Hf2 O3 Se1 [P2_1/c, no. 14] was studied in r2SCAN+rVV10, where its enthalpy of formation equals -3.21 eV per atom. F2 O2 Te1(100) surface [P2_1/c, no. 14] was studied in r2SCAN+rVV10, where its E_surf equals 0.15 J m-2. Mn2 Se4 Ti1 [Cmmm, no. 65] was studied in DFT (r2SCAN) (remark: not an altermagnet, but too close in energy to one to be ranked), where its current spin polarization along the optimal direction equals 0.00 %, its maximum altermagnetic splitting ΔE_max equals 0.00 eV and its average altermagnetic spin splitting equals 0.000 eV. O10 Rh3 V2 [P2_1/c, no. 14] was studied in PBEsol+DMFT at 600 K, paramagnetic, where its ratio of the DMFT effective mass to the band mass equals 1.19, its DMFT Sommerfeld coefficient per mole of formula units equals 43.1 mJ/(mol K²), its largest instantaneous local magnetic moment along one axis from DMFT equals 1.46 μ_B, its largest screened local moment along one axis from paramagnetic DMFT equals 0.20 μ_B and its calculated paramagnetic-phase band gap from dynamical mean-field theory equals 0.0 eV. Ni3 O5 Zr1 [P4/mmm, no. 123] was studied in r2SCAN+U, where its mean atomic volume equals 9.8 A^3/atom. Mg2(CO3)F2 [C2/c] was studied in r2SCAN+U, where its net magnetic moment μ equals 0.00 μ_B/atom. CrFe3As3 [P21/m] was studied in r2SCAN+rVV10, where its density ρ equals 7.13 g/cc, its energy above the convex hull of competing phases equals 64 meV atom⁻¹, its cohesion energy equals 4.09 eV per atom and its DOS(EF) equals 0.44 per eV per atom. Within r2SCAN+rVV10, Sc2Si5Sb3 [R3m] (no spin) is found to have a mean atomic volume of 23.2 A^3/atom. ordered Bi2Te0.5S2.5 [P2_1/m, no. 11] was studied in r2SCAN+rVV10, where its calculated Eg (direct) equals 1.37 eV. Within r2SCAN+U, Bi4 Fe3 O12 [I-43d, no. 220] is found to have a largest atomic magnetic moment of 3.14 μ_B, a magnetisation μ0M of 0.00 T and an energy advantage of parallel spin alignment over the best alternative arrangement of -9 meV per magnetic atom. Within DFT (r2SCAN), Ge2 V1 Zr1 [Cmcm, no. 63] is found to have a net magnetic moment μ of 0.00 μ_B/atom. baddeleyite-type ScOF was studied in DFT (r2SCAN), where its mean atomic volume equals 11.4 A^3/atom. Experimentally, it has a volume of 11.46 Å³/atom (diffraction). Ni2InSb3 [P1] was studied in r2SCAN+rVV10, where its density ρ equals 7.25 g/cc, its energy above the convex hull of competing phases equals 55 meV atom⁻¹, its cohesion energy equals 3.67 eV per atom and its DOS(EF) equals 0.32 per eV per atom. Within hybrid DFT (HSE06), Cu1 Na2 O2 [Cmc2_1, no. 36] (remark: the magnetic order is undecided) is found to have a largest atomic magnetic moment of 0.68 μ_B, a magnetisation μ0M of 0.19 T and an energy advantage of parallel spin alignment over the best alternative arrangement of 0.0 meV per magnetic atom. Within DFT (r2SCAN), ordered FeGa0.5Al0.5 [Pmmm, no. 47] is found to have a magnetisation μ_0M computed with the r²SCAN functional of 0.00 T. Within r2SCANh, Li2 Pt1 S3 [P-31m, no. 162] is found to have a calculated Eg (direct) of 1.93 eV, a density ρ of 5.21 g/cc and an energy above the convex hull of competing phases of 52 meV atom⁻¹.